- Ti₂CSi MAX phase, +1.5% biaxial strain in the (0001) plane, other dimensions held: optB86b-vdW calculated bandgap 0.00 eV
- GaAlO₃ in No. 160, at 1 GPa: MS-PBEl calculated Eg^dir 2.990 eV [experiment: GaAlO3 (alloy, R-3c): band gap 6.45 eV (film, XPS energy-loss onset)]
- ordered SrSe₀.₈Te₀.₂ in No. 71, on the lattice of Ba5Se4Te: HSE06 calculated bandgap 2.89 eV
- Mn₂RuAl₃ in No. 123: optB88-vdW total magnetic moment per atom 0.75 μB per atom
- spinel MgIn₂Se₄: MACE-MPA-0 (machine-learned potential) average volume per atom 26.6 A^3/atom
- Cd₂MgZn₃Te₆ in No. 1: PBEsol harmonic mean of the directional hole effective masses 0.202 m_0, Voigt–Reuss–Hill shear modulus 17.54 GPa, modulus of elasticity (Hill average) 46.49 GPa, Γ-point frequency of the computational cell's topmost phonon branch 254.6 cm⁻¹, energy of mixing ΔE_mix (reference states: CdZn₂Te₃ and CdMg₂Te₃, both in space group Imm2) 5.754 meV per atom, ν_VRH 0.325
- ordered Ge₀.₁₂₅Si₀.₈₇₅ in No. 8, -2.4% biaxial strain in the (001) plane: PBEsol average volume per atom 19.8 A^3/atom
- VTa₂W₃ in No. 123, on the lattice of TiTa2W3: HSE06 calculated bandgap 0.00 eV
- Sc₃HF₂Br₃I₃ in No. 8: rVV10 (remark: doubtful) electron effective mass m* 1.02 m_0
- HgGaAlS3Se in P1, -1% biaxial strain in the (010) plane: r2SCAN average volume per atom 23.4 A^3/atom
- CoNiGe₂Si₂ in No. 166: PET-OMat-S (machine-learned potential) lowest ω_opt(Γ) (< 0 if imaginary) 85.92 cm⁻¹
- Ga6AlP5As2 in R3m: r2SCAN enthalpy of formation -0.52 eV atom⁻¹
- InBSb2 in P-4m2, -0.8% uniaxial strain along [001]: HSE06 calculated bandgap 0.00 eV
- Ta₂Cr₃Mn in No. 166: r2SCAN enthalpy of formation 0.07 eV atom⁻¹
- SrHfO₃ in No. 63, +3% biaxial strain in the (010) plane: r2SCAN lowest ω_opt(Γ) (< 0 if imaginary) -87.09 cm⁻¹, mean high-frequency relative permittivity 4.074, mean long-wavelength refractive index 2.018
- KNa₂AuS₂ in No. 58: PBEsol mean high-frequency relative permittivity 3.708, mean long-wavelength refractive index 1.925
- In₃GaP₃Sb in No. 160: PBEsol lowest ω_opt(Γ) (< 0 if imaginary) 37.42 cm⁻¹
- ordered Ge₀.₂₅Si₀.₇₅ in No. 122: LC-ωPBE calculated bandgap 5.19 eV
- TaAu₂ in No. 191: PET-OMAD-S (machine-learned potential) Voigt–Reuss–Hill shear modulus 73.28 GPa, modulus of elasticity (Hill average) 197.2 GPa, elastic constant C11 345.4 GPa, elastic constant C12 199.3 GPa, elastic constant C13 109.7 GPa, elastic constant C33 387.4 GPa
- YHI2 in P63/mmc: optB88-vdW elastic constant C33 36.63 GPa, elastic constant C44 8.33 GPa, ν_VRH 0.252
- ZrHf₃Al₂C₂ in No. 156: vdW-DF2 enthalpy of formation -0.71 eV atom⁻¹
- B₈P₃As₄Sb in No. 6: GFN1-xTB (tight binding) average volume per atom 13.0 A^3/atom
- rock-salt TiC in Fm-3m, -0.75% uniaxial strain along [001]: r2SCAN intrinsic resistivity at 300 K 11.6 μΩ cm [experiment: unstrained TiC (Fm-3m): resistivity 52 μΩ cm]
- alpha-NaFeO2-type SrHfN₂: HSE06 calculated bandgap 1.18 eV
- HfS in No. 109, -1% biaxial strain in the (001) plane: HSE06 calculated Eg^dir 0.500 eV, E_strained − E_unstrained 3.647 meV per atom, average in-plane stress (σxx + σyy)/2 (tensile > 0) -3.479 GPa
- TiNbAu in No. 129: LDA average DOS within approximately ±0.2 eV of the Fermi level 0.899 states/eV per atom
- Zn₅S₂SeTe₂ in No. 8: Stillinger-Weber (force field) (remark: without LO-TO splitting) ω_max(Γ) 430 cm⁻¹
- InAl₂P₂Sb in No. 8: PBEsol (remark: doubtful) electron effective mass m* 0.35 m_0
- Hf₃Si₅C₈ in No. 156: PET-MAD-S 1.6 (machine-learned potential) bulk elastic modulus 177 GPa
- NiRhF6 in R-3, +1.2% biaxial strain in the (0001) plane: MS0 total magnetic moment per atom 0.38 μB per atom
- ZrNi2Si2 in I4/mmm, +1.5% uniaxial strain along [001]: HSE06 average volume per atom 13.5 A^3/atom [experiment: unstrained ZrNi2Si2 (I4/mmm): volume 13.61 Å³/atom (diffraction)]
- alpha-Pt₂Si, -1.2% biaxial strain in the (100) plane: HSE12 calculated bandgap 0.00 eV